Simulation summary

Al3BAsP3 in Cm by PET-MAD-S 1.6 (machine-learned potential) => V/N 19 Å³ per atom
Ta7Mo in R-3m by r2SCAN => V/N 18 Å³ per atom
Zn2Sr in P6_3/mmc by r2SCAN => V/N 22 Å³ per atom [measured: Zn2Sr (Imma): volume 24.28 Å³/atom (diffraction)]
cubic perovskite CdCsBr3 by PBEsol => V/N 33 Å³ per atom [measured: volume 30.28 Å³/atom (diffraction)]
WNi2 in P6/mmm by BEEF-vdW => V/N 13 Å³ per atom
V4TiZrGe4 in P4/m by r2SCAN => V/N 15 Å³ per atom
La2P2SeS in Pnma by r2SCAN => V/N 24 Å³ per atom
GaSiGe2C3N in Pm by PET-OMAD-S (machine-learned potential) => V/N 11 Å³ per atom